Computed values

| compound | space group | functional | result | measured |
|---|---|---|---|---|
| TlNpVBr6 | P-31c | HSE06 | computed minimum direct energy gap 3.68 eV | - |
| CsNaZn3O4 | Cm | HSE06 | computed minimum direct energy gap 3.13 eV; computed band-gap energy (incl. SOC) 3.13 eV | - |
| Ba2In2O5 | Pmm2 | r2SCAN | computed minimum direct energy gap 1.47 eV | Ba2In2O5 (Ima2): optical gap 2.94 eV (at an unstated temperature, by diffuse reflectance spectroscopy, on a polycrystal) |
| BaCaCdSb2 | Cmc2_1 | GW (G₀W₀@r2SCAN) | computed minimum direct energy gap 1.32 eV; quasiparticle weight at the valence band maximum 0.77; CBM quasiparticle weight Z 0.77; computed band-gap energy (incl. SOC) 0.92 eV; computed smallest same-k valence-to-conduction gap with SOC 1.19 eV | - |